{"formula": "ordered W0.75Mo0.25S1.5Te0.5", "sg": "Pm, #6", "case": "-0.75% isotropic strain within the (001) plane", "xc": "r2SCAN+D3(BJ)", "atomic volume [Å³ per atom]": 19.8}
{"formula": "Pb3ZrSn2O9", "sg": "Cmmm, #65", "xc": "SevenNet-0 (machine-learned potential)", "atomic volume [Å³ per atom]": 14.4}
{"formula": "Ti3Hf2C2N3", "sg": "R3m, #160", "case": "+2.4% isotropic strain within the (0001) plane", "xc": "r2SCAN meta-GGA", "atomic volume [Å³ per atom]": 11.1}
{"formula": "ordered Sn0.5Si0.5O2", "sg": "Cmmm, #65", "case": "+1.6% [100] uniaxial strain", "xc": "PBE+D3", "atomic volume [Å³ per atom]": 10.4}
{"formula": "AuIn3", "sg": "I4/mmm, #139", "xc": "optB88-vdW", "atomic volume [Å³ per atom]": 24.5}
{"formula": "α-Fe", "case": "-3% isotropic strain within the (001) plane", "xc": "SevenNet-l3i5 (machine-learned potential)", "atomic volume [Å³ per atom]": 11.2, "measured": "unstrained Fe (Im-3m): volume 11.70 Å³/atom (8 K, diffraction)"}
{"formula": "In2AlSbAs2", "sg": "Cm", "xc": "PET-OMAD-S (machine-learned potential)", "atomic volume [Å³ per atom]": 28.2}
{"formula": "LiCu3V2F12", "sg": "Cmmm, #65", "xc": "PBE+U", "atomic volume [Å³ per atom]": 12.5}